Calculated properties

Ca2MnCoO6 (P4/mmm) | PBEsol | magnetic moment: 0.50 μB/atom
MnBa3Sb2O9 (C2/c, monoclinic) | r2SCAN | magnetic moment: 0.33 μB/atom
Mn-Fe-Ni compound MnFeNi2 (I-4m2, tetragonal) | PBE (remark: not the ground state) | magnetic moment: 1.76 μB/atom
hafnium vanadium titanium oxide (HfVTi2O8) (Cmmm, orthorhombic), under uniaxial strain of -0.8% in the [100] direction | PBEsol | magnetic moment: 0.08 μB/atom
NiFe2Co (I4/mmm) | PBEsol | magnetic moment: 1.77 μB/atom
manganese cobalt boride (MnCoB8) (P2/m, monoclinic), ε_biax = -1.5% in the (001) plane | PBE | magnetic moment: 0.10 μB/atom
Gd2RuMnO6 (Fm-3m) | LDA | magnetic moment: 1.77 μB/atom
Ti-Cr-Co compound TiCrCo4 (F-43m, cubic), ε_biax = -0.75% in the (001) plane | PBEsol | magnetic moment: 1.10 μB/atom
tantalum vanadium nitride (TaVN2) (P4/mmm, tetragonal) | PBEsol | magnetic moment: 0.17 μB/atom
dicobalt silicide (Fm-3m, cubic) | PBEsol | magnetic moment: 0.18 μB/atom
L12 FeNi3 (Pm-3m, cubic) | LDA | magnetic moment: 1.17 μB/atom; vs experiment: saturation moment per atom = 1.183 μB (magnetic induction)
Cu3Au-type MnPt3 | PBEsol | magnetic moment: 1.06 μB/atom; vs experiment: saturation moment per atom = 1.01 μB (Cu3Au type, 0 K, ordered state)
VBrCl (Cm), at 1.5 GPa | PBE0 | magnetic moment: 0.00 μB/atom
Co-Fe-Pd-Ni compound CoFePdNi5 (P4/mmm, tetragonal) | PW91 | magnetic moment: 1.03 μB/atom
FePd (Pm-3m) | PBE (remark: not the ground state) | magnetic moment: 1.70 μB/atom; vs experiment: Fe0.5Pd0.5 (alloy, Fm-3m): saturation moment per atom = 1.604 μB
SrAs2V2O8 (R-3, rhombohedral) | r2SCAN | magnetic moment: 0.00 μB/atom